First-principles data

* rutile FeF2 (P42/mnm): DFT-PBE mean atomic volume 12.5 Å3/atom; vs expt.: volume 12.17 Å³/atom (diffraction)
* InTiF₄ (P4̄3m): MACE-MPA-0 (machine-learned potential) mean atomic volume 22.3 Å3/atom
* ScPb₂NbO₆ (Amm2): MACE-MPA-0 (machine-learned potential) mean atomic volume 14.5 Å3/atom
* CuInF₄ (R3̄m): DFT-PBE mean atomic volume 12.9 Å3/atom